DFT results

Crystal; Symmetry; System; Method; Remark; Result; lab value
Cu3Au-type Pt₃Sn; -; -; DFT-PBE; -; mean atomic volume 17.0 Å3/atom; volume = 16.00 Å³/atom (diffraction)
anatase HfO₂; -; -; hybrid DFT (HSE06); -; calculated band gap 6.12 eV; HfO2 (amorphous): band gap = 5.7 eV (electron energy loss spectroscopy)
InAlS₃; R3c, no. 161; +3% [11-20]/[0001] shear strain; HSE06@PBE; -; calculated band gap 2.33 eV; -
K₆CoO₄; P6₃mc, no. 186; -; PBE+U; -; ΔEf -1.32 eV per atom; -
Ba₂BiNbO₆; P4/mmm, no. 123; pressure: 1.5 GPa; LAK; -; mean density of states in a window of roughly ±0.2 eV centred on EF 0.111 states/eV per atom; -
VSeTe; -; nanosheet, uniaxially strained in-plane by +3%, normal to a shortest lattice vector, remaining dimensions unchanged; DFT-PBE; doubtful; WF 5.22 eV; -
AlTaSe₂Te₂; -; nanosheet, uniaxially strained by +1.5% along a shortest lattice vector; DFT-PBE; -; 2D uniaxial stress σ (positive in tension) 0.817 N/m; -
ordered Mg₀.₂Hg₀.₈Se; I-4m2, no. 119; -; DFT-PBEsol; -; "density 7.138 g/cm^3; nearest-neighbor distance averaged over all atoms 2.634 Å; length of lattice vector a 4.335 Å; lattice constant c 30.24 Å; mean bond length between the Se site and its 4 nearest neighbours 2.643 Å"; -
cubic Ag2O; Pn-3m; -1.5% biaxial strain in the (001) plane; PET-OMat-S (machine-learned potential); -; mean atomic volume 18.5 Å3/atom; unstrained Ag2O (Pn-3m): volume = 17.98 Å³/atom (diffraction)
In₅Al₂PAs₆; Imm2, no. 44; (001) plane strained biaxially by -0.5%; PET-OMat-S+D3(BJ) (machine-learned potential); -; mean atomic volume 26.2 Å3/atom; -
K₂MoCl₃Br₃; R3m, no. 160; -2.25% uniaxial deformation along [0001]; DFT-PBE; -; mean atomic volume 30.3 Å3/atom; -
GeSi₂; C2/m, no. 12; (001) plane strained biaxially by -3%; hybrid DFT (HSE06); -; calculated minimum direct energy gap 1.741 eV; -
NbTaCSi; P4/mmm, no. 123; -; DFT-PBE; -; "length of lattice vector a 3.435 Å; lattice constant c 4.815 Å; density 9.175 g/cm^3; nearest-neighbor distance averaged over all atoms 2.408 Å"; -
Fe₃Co₃Pt₂; Pmmm, no. 47; -; optB88-vdW; -; mean atomic volume 12.7 Å3/atom; -
WSiC2; P3m1; -; DFT (r2SCAN); -; ΔEf 0.14 eV per atom; -
chalcopyrite MgSiN₂; I-42d, no. 122; [110] axis strained by -2.25%, remaining dimensions unchanged; PBE+D3(BJ); -; calculated minimum direct energy gap 3.764 eV; MgSiN2 (Pna21): smallest direct gap = 6.35 eV (film, optical transmittance)